Calculated properties

HfPdGe in Pnma, no. 62 by PET-OMat-S+D3(BJ) (machine-learned potential) => mean atomic volume 16.5 Å3/atom
ordered Cd0.75Zn0.25S in Amm2, no. 38 by LDA+U => calculated widest gap in the density of states around E_F 0.986 eV, calculated energy of the lowest unoccupied state relative to the highest occupied state 0.986 eV
La2BiTe in I41/amd, no. 141 by r²SCAN+SOC => formation energy per atom -1.58 eV/atom
Ir3Pt2Pd in P-1, no. 2 by PBEsol => mean atomic volume 14.4 Å3/atom
MnNi in Pmma, no. 51 by LDA => near-Fermi-level density of states (DOS, window half-width ≈ 0.4 eV) 1.489 states/eV per atom, highest spin magnetic moment among all atomic sites 0.000 μB
Nb2Mo3S7Se3, neutral Nb-on-Se antisite defect (site 2 of 3) in a sheet, 30-atom supercell by PBEsol => near-Fermi-level density of states (DOS, window half-width ≈ 0.4 eV) 0.317 states/eV per atom
Sc4AsTe4 (010) in C2/m, no. 12, film thickness 6.0 Å by HSE06 => work function Φ 3.97 eV
Ag5Cu (010) in Amm2, no. 38, film thickness 8.4 Å by r²SCAN => work function Φ 4.15 eV
Au2Ag3Zn6, film with its surfaces parallel to the (001) planes, film thickness ~10 Å, plane indexed on the ordered lattice, Pt replacing the outermost Au atoms by r²SCAN => calculated energy gap 0.00 eV
IrRhZnIn in P-43m, no. 215 by MACE-MPA-0 (machine-learned potential) => Hill shear modulus 62.39 GPa, polycrystalline Young's modulus (Hill) 166.2 GPa, elastic constant C11 210.0 GPa, elastic constant C12 142.5 GPa, elastic constant C44 94.04 GPa, maximum zone-centre phonon frequency ω_max of the modelled cell 207.9 cm^-1
TaPt2 in Pnma, no. 62 by EAM (force field) (remark: doubtful: it relaxed to a cell whose proportions differ from the given one's by over 8%) => K_0 173 GPa
NiTe in R3m, (11-20) surface, 10.3 Å film by optB88-vdW (remark: doubtful: it includes the strain energy of another functional's geometry) => γ_surf 0.68 J/m2
In2Au2Sn in P-3m1 by r²SCAN+SOC => near-Fermi-level density of states (DOS, window half-width ≈ 0.2 eV) 0.367 states/eV per atom
RbAgHgSe2 (010) in C2/m, no. 12, film thickness 6.6 Å by LDA => IP 4.22 eV
Ti3In, (10-10) film, about 10 Å thick by PBEsol (remark: doubtful: the cells may differ in a second way, such as a distortion that only some of them made, so their differences needn't come from the stated change) => near-Fermi-level density of states (DOS, window half-width ≈ 0.2 eV) 1.452 states/eV per atom
Mg4YCu2 (10-11) in R-3m, no. 166, film thickness 4.1 Å by r²SCAN+SOC => near-Fermi-level density of states (DOS, window half-width ≈ 0.2 eV) 0.635 states/eV per atom
V2AlN in P63/mmc, no. 194, neutral missing vanadium atom, vs. pure elements, 32 atoms/cell by HSE06 (remark: doubtful: it includes the strain energy of another functional's geometry) => E_f 1.70 eV
UAsS (001) in P4/nmm, no. 129, film thickness 7.9 Å by r²SCAN => net magnetization 0.87 Bohr magnetons per atom
ordered Ga0.625Al0.375Sb in Cm, no. 8, Si dopant on an Al site (site 2 of 3), substitution level 1/6 by r²SCAN => a-axis length 15.12 Å, unit-cell edge length b 8.726 Å, lattice parameter c 7.523 Å, average bond length at the dopant site (4 nearest neighbors) 2.650 Å, lattice volume change on a per-atom basis 0.434 %
CoRhAs2P2 in Pc, no. 7 by r²SCAN => formation energy per atom -0.53 eV/atom
Sr2Au4ZnSi3 in C222, no. 21, Al dopant on a Si site (5-fold site), substitution level 1/9 by SOGGA11 (remark: doubtful: it includes the strain energy of another functional's geometry) => substitutional energy -0.59 eV
B2 MgTb by LDA+U => near-Fermi-level density of states (DOS, window half-width ≈ 0.2 eV) 3.949 states/eV per atom, average electron speed at the Fermi level 0.769 10⁵ m/s, spin polarization ratio near the Fermi energy -72.37 %, highest spin magnetic moment among all atomic sites 5.974 μB [experiment: ordered moment 7.34 μB (for Tb, 4.2 K, neutron diffraction)]
In3GaS4Te2 in Cm, no. 8, neutral native S interstitial, vs. pure elements, 30 atoms/cell by HSE06 (remark: doubtful: it includes the strain energy of another functional's geometry) => E_f 0.32 eV
Sr7H12Cl2 in P-6, no. 174, Na dopant on a Sr site (3-fold site), substitution level 1/14 by LDA (remark: doubtful) => net spin magnetisation per cell 0.475 μB, highest spin magnetic moment among all atomic sites 0.017 μB
Ga3AlBAs5 (100) in Imm2, no. 44, film thickness 5.8 Å by r²SCAN => γ_surf 0.80 J/m2
Hf3Zn3N in Fd-3m, Al substituting for Zn (12-fold site), 1 in 12 by HISS => near-Fermi-level density of states (DOS, window half-width ≈ 0.4 eV) 0.454 states/eV per atom
ordered PtSe1.6Te0.4 in P-3m1, no. 164, neutral missing Se atom (site 4 of 4), 45-atom supercell by GFN1-xTB (tight binding) => near-Fermi-level density of states (DOS, window half-width ≈ 0.4 eV) 0.367 states/eV per atom
Au6Cu3Ga2 in P-1 by PBEsol => a-axis length 4.873 Å, unit-cell edge length b 6.103 Å, lattice parameter c 6.422 Å, ρ_calc 14.92 g/cm3, mean nearest-neighbour (NN) spacing 2.606 Å, shortest interatomic distance d_min 2.586 Å
BiMnSe3 (010) in P21/m, no. 11, film thickness 5.5 Å by HSE06 => net magnetization 0.67 Bohr magnetons per atom
InGa2B2Sb5 (11-20) in R3m, no. 160, film thickness 8.2 Å by LDA => calculated energy gap 0.33 eV
delafossite CuInO2 in R-3m, no. 166 by r²SCAN => elastic constant C44 18.90 GPa, Poisson's ratio (Voigt–Reuss–Hill average) 0.371, v_L (polycrystal) 5.503 km/s, polycrystalline transverse sound velocity 2.492 km/s, elastic Debye temperature θ_D 349.9 K
KMgCuS2 in P2/c, neutral Cu vacancy, 40-atom cell by RS-DDH (remark: doubtful) => calculated widest gap in the density of states around E_F 2.391 eV